First-principles data

TaAu (space group P4/nmm) / N12 / density of states within about 0.2 eV of the Fermi energy: 1.019 states/eV per atom / mean carrier speed at the Fermi energy: 3.145 10⁵ m/s
BaAlCu2 (space group R3m) / DFT-HSE06 / E_form: -0.15 eV atom⁻¹
NbOsAs (space group F-43m) / HSE12 / lowest ω_opt(Γ) (< 0 if imaginary): 212.5 cm^-1
VZr2Se5S (space group Cm) / PET-OMat-S (machine-learned potential) (remark: doubtful: it includes the strain energy of another functional's geometry) / E_form: -1.11 eV atom⁻¹
AlB3P4 (space group Cm), under biaxial strain of +1.6% in the (010) plane / CHGNet 0.3.0 (machine-learned potential) / cell volume per atom: 13.8 A^3/atom
MgCdZnS3 (space group Cm) / DFT-PBEsol / low-frequency dielectric constant: 8.4
ordered In0.75Al0.25As0.5Sb0.5 (space group P3m1), +1% uniaxial deformation along [0001] / DFT-r2SCAN / cell parameter a: 4.380 angstrom / c: 14.66 angstrom / mass density: 5.214 g/cm3 / avg. NN distance r_NN: 2.654 angstrom / smallest first-neighbour distance of antimony: 2.766 angstrom / longest Sb bond length in the first coordination shell: 2.849 angstrom
CaAuSi3 (space group I4mm) / DFT-PBEsol / lowest ω_opt(Γ) (< 0 if imaginary): 104.4 cm^-1 / basal-plane ρ_e-ph at 300 K: 16.97 μΩ·cm / phonon-limited resistivity along the c axis at 300 K: 59.29 μΩ·cm / electron-phonon coupling strength λ: 0.571 / electron mean free path λ (300 K): 7.297 nm
MgCd3Zn2O6 (space group P3m1) / DFT-HSE06 / conduction-band effective mass: 0.25 mₑ
InGa5Bi6 (space group P3m1) / MACE-MPA-0+D3(BJ) (machine-learned potential) / lowest ω_opt(Γ) (< 0 if imaginary): 18.26 cm^-1
Zr2Sb2S (space group I4/mmm) / PET-MAD-S 1.6 (machine-learned potential) (remark: doubtful: it relaxed to a cell whose proportions differ from the given one's by over 8%) / E_form: -0.63 eV atom⁻¹
Y2Ir2Cu (space group Immm) / DFT (LDA) (remark: doubtful: it includes the strain energy of another functional's geometry) / E_form: -0.62 eV atom⁻¹
YAg5 (space group F-43m) / BLYP / lowest ω_opt(Γ) (< 0 if imaginary): 27.60 cm^-1
Mg2Ga2Se5 (space group P-3m1), with the lattice vectors of Mg2Al2Se5 / r²SCAN+D3(BJ) / avg. NN distance r_NN: 2.462 angstrom / average distance from the Ga site to its 4 nearest neighbors: 2.435 angstrom
Ge4S7O (space group P1) / HISS / calculated bandgap energy: 3.64 eV
ICl (space group Cmcm) / PET-OMat-S+D3(BJ) (machine-learned potential) (remark: doubtful: it relaxed to a cell whose proportions differ from the given one's by over 8%; without LO-TO splitting) / highest-frequency Γ mode without LO–TO splitting: 253 cm^-1
TiSnSe4 (space group C2/m) / DFT (LDA) / cell volume per atom: 22.6 A^3/atom
MgY2Co2 (space group Immm), 1.5 GPa / HISS (remark: doubtful: it relaxed to a cell whose proportions differ from the given one's by over 8%) / density of states within about 0.2 eV of the Fermi energy: 0.387 states/eV per atom
YCu5 (space group F-43m) / DFT-PBEsol / cell volume per atom: 13.9 A^3/atom; vs observed: YCu5 (P6/mmm): volume = 14.81 Å³/atom (diffraction)
ScZr4Al (space group Cmmm) / DFT-HSE06 / density of states within about 0.2 eV of the Fermi energy: 0.756 states/eV per atom
Ta2WCN2 (space group Amm2) / DFT-PBEsol (remark: doubtful) / electron-phonon coupling strength λ: 0.078 / electron mean free path λ (300 K): 42.93 nm
Sr2IrRuFe2Si4 (space group C222) / DFT-PBEsol / cell volume per atom: 16.9 A^3/atom
TaFe2In (space group Fm-3m) / MACE-MPA-0 (machine-learned potential) (remark: without LO-TO splitting) / highest-frequency Γ mode without LO–TO splitting: 215 cm^-1
ordered Sc0.25Ga0.25Al0.5N (space group P3m1), -1.5% uniaxial deformation along [0001] / DFT-HSE06 / calculated E_g^dir: 4.384 eV